Calculated properties

Sr2CeO4 (Pbam) | HSE06 hybrid DFT | theoretical least direct gap 4.27 eV | theoretical band gap with spin-orbit coupling 4.04 eV | theoretical least direct gap with spin-orbit coupling 4.09 eV
Ba2Y2CuPtO8 (Pnma) | HSE06 hybrid DFT | theoretical least direct gap 2.79 eV | theoretical band gap with spin-orbit coupling 2.69 eV
Ca2CoO6W (C2/m) | HSE06 hybrid DFT | theoretical least direct gap 3.29 eV | theoretical band gap with spin-orbit coupling 3.14 eV
HgZnNi2F8 (Cmmm) | HSE06 hybrid DFT | theoretical least direct gap 4.24 eV | theoretical band gap with spin-orbit coupling 4.16 eV
H2Rb2Te (C2/c) | HSE06 hybrid DFT | theoretical least direct gap 4.10 eV | theoretical band gap with spin-orbit coupling 3.84 eV | theoretical least direct gap with spin-orbit coupling 3.90 eV
CrMg2S8Sc3 (R-3m) | HSE06 hybrid DFT | theoretical least direct gap 2.79 eV
CdAl2TeO6 (C2/c) | r2SCAN meta-GGA | theoretical least direct gap 3.53 eV | theoretical band gap with spin-orbit coupling 3.50 eV
As2CuF12O4Se2 (C2) | HSE06 hybrid DFT | theoretical least direct gap 3.99 eV
wurtzite InP | HSE06 hybrid DFT | theoretical least direct gap 1.48 eV | theoretical band gap with spin-orbit coupling 1.46 eV; vs experimental value: InP (P63mc): band gap 1.42 eV (nanostructure, 300 K, photoluminescence)
BaCa2S4Zn (Cmcm) | HSE06 hybrid DFT | theoretical least direct gap 3.36 eV | theoretical band gap with spin-orbit coupling 3.02 eV
C13H22O2 (Cc) | HSE06 hybrid DFT | theoretical least direct gap 4.96 eV | theoretical band gap with spin-orbit coupling 4.96 eV
MnSe5Sr2Zr (Cmc21) | r²SCAN+rVV10 | theoretical least direct gap 0.81 eV